First-principles data

Task: estimate the PBEsol result for hexagonal gallium nitride (remark: without LO-TO splitting).
Answer: highest optical phonon frequency at Γ 674 1/cm
Measurements on it find a highest zone-centre phonon of 692 cm⁻¹ (300 K, inelastic x-ray scattering).

Task: estimate the WC result for Mg5SSe4 (I-4m2).
Answer: volume 26.1 Å³ per atom

Task: estimate the r2SCAN result for FeCoPtNi (Pmmm).
Answer: DOS within ~0.2 eV of E_F 0.467 states/eV per atom, Fermi velocity averaged over the Fermi surface 4.588 10⁵ m/s, spin polarization near E_F -37.92 % and maximum local spin moment 3.141 Bohr magnetons

Q: What does PBEsol give for Hf3Si3N8 (C2)?
A: The electron effective mass m* is 0.62 m_0.

Q: What does PBEsol give for 3C-germanium carbide ((001) in-plane biaxial strain of +1%)?
A: The computed E_g^dir is 3.208 eV.

Q: What does HSE06@PBE give for boron nitride (P6̄m2) ((0001) in-plane biaxial strain of +3%)?
A: The computed energy band gap is 5.46 eV.
In experiments on unstrained BN (P-6m2), the optical gap is 6.04 eV (deep-UV cryogenic micro-photoluminescence of the exciton).

Task: estimate the PBE result for GeSi6C7 (R3m).
Answer: harmonic average of the effective mass of holes over crystal directions 0.651 m_0

Q: What does PBE+D3 give for rubidium graphite (P6/mmm) ((0001) in-plane biaxial strain of -1%)?
A: The volume is 13.5 Å³ per atom.

Task: estimate the EAM (force field) result for Fe4Co3Ni (P4/mmm).
Answer: K_0 172 GPa

Task: estimate the PBE result for GaAlN₂ (P3m1) (under 0.5 GPa).
Answer: volume 11.2 Å³ per atom

Task: estimate the HSE06@PBE result for WMoO6 (P21).
Answer: computed energy band gap 2.84 eV

Q: What does r2SCAN give for Mg₂MoB₆ (P6/mmm) (remark: doubtful)?
A: The DOS within ~0.2 eV of E_F is 0.234 states/eV per atom.